At the LDA (VWN) level, Co1 Ni1 in #129 ((4+4) SL) shows a magnetic moment of 1.08 Bohr magnetons per atom. In the lab, Co1 Ni1 (alloy, Fm-3m) shows a saturation moment per atom of 1.235 μB (magnetic induction).

At the mBEEF level, Cu3 Ni1 Pt4 in #123 shows a DOS within ~0.4 eV of EF of 0.817 states/eV per atom, a spin polarisation near the Fermi level of -18.75 % and a maximum site-projected spin moment of 1.113 μ_B.

At the DFT-PBEsol level, TiFeIrGa in F-43m shows a formation energy per atom of -0.68 eV atom⁻¹.

According to PBEsol+U, InNbO4 (indium niobate) in #63 has an electron effective mass m* of 0.81 mₑ.

According to DFT-HSE06, CdCN2 (cadmium cyanamide) in #166 has a lattice parameter a of 3.570 Å, a c-axis length of 14.49 Å, a calculated density of 4.748 g/cm3, an average distance from each atom to its closest neighbor of 1.513 Å and an average distance d_avg from Cd to the 6 nearest atoms of 2.381 Å. In the lab, CdCN2 (R-3m) shows a = 3.532, c = 14.555 Å (diffraction).

At the DFT-r2SCAN level, Hf2 Si2 Ta1 W1 in #31 ((2+2) SL) shows a DOS within ~0.4 eV of EF of 0.239 states/eV per atom.

At the DFT-r2SCAN level, V2FeRu in Pmma (2 + 2 superlattice) shows a DOS within ~0.4 eV of EF of 0.960 states/eV per atom, a spin polarisation near the Fermi level of 22.81 % and a maximum site-projected spin moment of 2.000 μ_B.

At the PBEsol+SOC level, Al1 Co1 Si1 in #129 shows a DOS within ~0.4 eV of EF of 0.516 states/eV per atom.

At the DFT-PBEsol level, Mg1 Y2 Zn1 in #123 shows a formation energy per atom of -0.23 eV atom⁻¹.

At the DFT (LDA) level, a 2D slab of H1 Nb1 S2 shows an ionisation energy of 6.86 eV.

At the DFT-PBEsol level, LiLa2AuO2TeS in Pmm2 (1 + 1 superlattice) shows an average distance d_avg from S to the 4 nearest atoms of 2.518 Å.

At the DFT (LDA) level, CdTe (cadmium telluride) in #194 shows a cell volume per atom of 26.4 Å³/atom. In the lab, CdTe (F-43m) shows a volume of 34.01 Å³/atom (diffraction).

According to MACE-MPA-0 (machine-learned potential), Co1 Nb1 Ru1 in #194 has a cell volume per atom of 14.1 Å³/atom.

At the DFT-HSE06 level, Ir2 Ti1 in #12 shows a DOS within ~0.4 eV of EF of 0.363 states/eV per atom.

According to DFT-HSE06, Co1 Ni1 Pt4 in #123 ((1+1) SL) has a calculated band gap of 0.00 eV.

At the DFT-HSE06 level, InGaP2 in P3m1 (2 + 2 superlattice) shows a calculated band gap of 1.58 eV. Experimentally, Ga0.5In0.5P (alloy, F-43m) has a band gap of 1.85 eV (direct).

At the DFT-HSE06 level, C1 N1 Ta1 Ti1 in #12 shows a calculated band gap of 0.00 eV.

According to vdW-DF2, Ga2 Ir1 Li2 Ni2 Ru1 in #115 ((1+1) SL) (remark: doubtful: it includes the strain energy of another functional's geometry) has a formation energy per atom of -0.17 eV atom⁻¹.

According to HLE17, Ir1 Pt1 Rh6 in #123 ((1+1) SL) has a DOS within ~0.4 eV of EF of 1.575 states/eV per atom.

According to DFT-r2SCAN, Ni1 Si4 Ta2 Zr1 in #6 has a cell volume per atom of 15.6 Å³/atom.

At the DFT (LDA) level, Mn2Co4SiGe in P4/mmm (1 + 1 superlattice) shows a DOS within ~0.4 eV of EF of 0.510 states/eV per atom, a spin polarisation near the Fermi level of 19.46 %, an isotropic shear modulus μ (Hill approximation) of 112.5 GPa, a Young's modulus E in the Hill approximation of 294.2 GPa, a maximum site-projected spin moment of 2.963 μ_B and a magnetocrystalline anisotropy energy (positive for an easy axis) of 0.003 meV atom⁻¹.

According to DFT-HSE06, a 2D slab of Ge1 Sb2 Se4 has a calculated minimum direct band gap of 0.656 eV.

According to PET-MAD-S 1.6 (machine-learned potential), MgGeP2 in R3m has a cell volume per atom of 22.6 Å³/atom.

At the optB88-vdW level, Hg2 Mg4 S2 Se1 Te3 in #8 shows an electron effective mass m* of 0.09 mₑ.

At the SevenNet-0 (machine-learned potential) level, Cr1 Fe1 Ir6 in #123 ((1+1) SL) shows a bulk modulus B of 323 GPa.

According to r2SCAN+rVV10+SOC, Mo1 Nb1 W6 in #59 ((2+2) SL) has a DOS within ~0.4 eV of EF of 0.398 states/eV per atom.

At the PET-OMAD-S (machine-learned potential) level, LaRhBN in P4/nmm shows an elastic tensor component C11 of 215.0 GPa, an elastic tensor component C12 of 120.3 GPa, an elastic tensor component C13 of 82.80 GPa, an elastic tensor component C33 of 281.1 GPa and an elastic tensor component C44 of -44.53 GPa.

According to DFT-r2SCAN, Al1 Mg1 Pt1 in #194 has a cell volume per atom of 15.9 Å³/atom.

At the DFT-HSE06 level, Be1 Mg2 S1 Se2 in #44 shows a calculated band gap of 3.77 eV.

At the DFT-HSE06 level, Ag2 Sb2 Se1 Te1 in #26 ((1+1) SL) (remark: doubtful: it includes the strain energy of another functional's geometry) shows a formation energy per atom of -0.14 eV atom⁻¹.

According to DFT-PBEsol, YGe2 in I41/amd has a cell volume per atom of 21.1 Å³/atom.

At the DFT-r2SCAN level, MoCoNi3 in Cm (remark: doubtful) shows a formation energy per atom of 0.02 eV atom⁻¹.